Calculations on In2AlGaS4 (#8) with r²SCAN yield an average distance from Al to its 4 nearest neighbors of 2.260 angstrom. With HSE06, we obtain for Ca2CuAuN (P4/mmm) a formation enthalpy of -0.53 eV atom⁻¹. Calculations on KSc2NbO6 (#12) (lattice fixed to that of KY2NbO6) with HSE06 yield a theoretical energy band gap of 4.70 eV. Calculations on VPd2Zn (#123) (lattice fixed to that of VNi2Zn) with r²SCAN yield a softest optical mode frequency at q = 0 (negative if unstable) of 147.4 cm^-1. Calculations on Tl2PtBr5F (I4mm) with SevenNet-0 (machine-learned potential) yield a volume of 30.2 Å³/atom. Calculations on Pt3SSe2Te3 (#156) with HSE06+D3(BJ) yield a near-Fermi-level density of states (DOS, window half-width ≈ 0.2 eV) of 0.234 states/eV per atom, an arithmetic mean of the Voigt and Reuss shear moduli of 52.38 GPa, a Young's modulus E in the Hill approximation of 130.3 GPa, an elastic constant C11 of 215.3 GPa, an elastic constant C12 of 69.10 GPa and an elastic constant C13 of 54.41 GPa. With PBEsol, we obtain for WTi2VC4 (#160) (remark: without LO-TO splitting) a highest-frequency Γ mode without LO–TO splitting of 730 cm^-1. With r²SCAN+D3(BJ)-ATM, we obtain for ordered KSe0.5S0.5 (#186) a softest optical mode frequency at q = 0 (negative if unstable) of 49.32 cm^-1, a mean electronic dielectric constant ε∞ of 3.444 and a long-wavelength refractive index n∞ averaged over polarisation directions of 1.856. With HSE06, we obtain for VZn7 (Fm-3m) a near-Fermi-level density of states (DOS, window half-width ≈ 0.2 eV) of 0.200 states/eV per atom. With HSE06, we obtain for Al2O3 (R3m) a theoretical lowest direct bandgap of 6.040 eV. Experiment gives Al2O3 (α, R-3c) a band gap of 8.8 eV (300 K). With PBEsol, we obtain for tellurium trioxide (#167) (ε = +3% along [0001], all other strain components zero) a theoretical energy band gap of 1.05 eV. In experiments on unstrained TeO3 (R-3c), the optical gap is 3.1 eV (at an unstated temperature, by diffuse reflectance). With PBEsol, we obtain for CdHg4STe4 (#44) a softest optical mode frequency at q = 0 (negative if unstable) of 14.78 cm^-1, a direction-averaged lattice contribution to the thermal conductivity at 300 K of 0.827 W/(m·K) and an orientation-averaged phonon thermal conductivity at 300 K for isotopically pure material of 0.830 W/(m·K). With r²SCAN, we obtain for Rb3ClI2 (#71) a theoretical energy band gap of 4.41 eV. Calculations on V5Cr (#123) with OFR2 yield a near-Fermi-level density of states (DOS, window half-width ≈ 0.2 eV) of 1.540 states/eV per atom. With MS2, we obtain for BaSrZnAg (#216) a near-Fermi-level density of states (DOS, window half-width ≈ 0.2 eV) of 0.859 states/eV per atom and a ⟨vF⟩ of 4.404 10⁵ m/s. Calculations on HfZrAg (#107) with PBEsol yield a near-Fermi-level density of states (DOS, window half-width ≈ 0.2 eV) of 0.517 states/eV per atom, a ⟨vF⟩ of 4.403 10⁵ m/s, an arithmetic mean of the Voigt and Reuss shear moduli of 49.40 GPa, a Young's modulus E in the Hill approximation of 130.1 GPa, an elastic constant C11 of 183.8 GPa and an elastic constant C12 of 65.01 GPa.